Calculated properties

[r²SCAN] β-AlAgO₂, biaxial ε_∥ = -0.5%, (001) plane: lattice constant a = 5.365 Å, lattice constant b = 6.933 Å, lattice constant c = 5.449 Å, density = 5.467 g/cm³, mean distance to the nearest neighbour = 1.902 Å, shortest distance from O to its first shell of neighbours = 1.754 Å; vs observed: AlAgO2 (Pna21): a = 5.431, b = 6.98, c = 5.375 Å (diffraction, on the paper's own axes)
[r²SCAN] AlMo5 (space group Cmmm): lattice constant a = 4.428 Å, lattice constant b = 9.399 Å, lattice constant c = 4.458 Å, density = 9.070 g/cm³, mean distance to the nearest neighbour = 2.678 Å, shortest distance from Mo to its first shell of neighbours = 2.632 Å
[r²SCAN] In₆N₂P₃Sb (space group Pm): lattice constant a = 5.686 Å, lattice constant b = 3.985 Å, lattice constant c = 12.26 Å, density = 5.570 g/cm³, mean distance to the nearest neighbour = 2.364 Å, β of the conventional cell = 90.30 °
[HSE] SnCa₃F₂ (space group Cmcm): lattice constant a = 9.028 Å, lattice constant b = 11.67 Å, lattice constant c = 5.281 Å, density = 3.307 g/cm³, mean distance to the nearest neighbour = 2.468 Å, shortest distance from Sn to its first shell of neighbours = 3.344 Å
[r²SCAN] A15 IrNb₃: lattice constant a = 5.147 Å, density = 11.47 g/cm³, mean distance to the nearest neighbour = 2.649 Å, shortest distance from Ir to its first shell of neighbours = 2.877 Å, longest distance from Ir to its first shell of neighbours = 2.877 Å; vs observed: a = 5.133 Å (A15), density = 11.52 g/cm³
[r²SCAN] tetragonal beta-Bi₂O₃, biaxial ε_∥ = +1%, (001) plane: lattice constant a = 7.930 Å, lattice constant c = 5.607 Å, density = 8.779 g/cm³, mean distance to the nearest neighbour = 2.123 Å, shortest distance from O to its first shell of neighbours = 2.120 Å, longest distance from O to its first shell of neighbours = 2.367 Å; vs observed: unstrained Bi2O3 (P-421c): a = 7.73, c = 5.659 Å (diffraction); unstrained Bi2O3 (β, P-421c): density = 9.17 g/cm³ (metastable phase)
[HSE] CdZn₂Mg₃S₃Se₃ (space group Cm): lattice constant a = 15.07 Å, lattice constant b = 4.062 Å, lattice constant c = 9.671 Å, density = 3.772 g/cm³, mean distance to the nearest neighbour = 2.441 Å, β of the conventional cell = 105.1 °
[r²SCAN] Ga₂Cu₄AgLiS₈ (space group Amm2), biaxial ε_∥ = +1%, (010) plane: lattice constant a = 7.712 Å, lattice constant b = 7.565 Å, lattice constant c = 10.44 Å, density = 4.171 g/cm³, mean distance to the nearest neighbour = 2.286 Å, shortest distance from Ga to its first shell of neighbours = 2.266 Å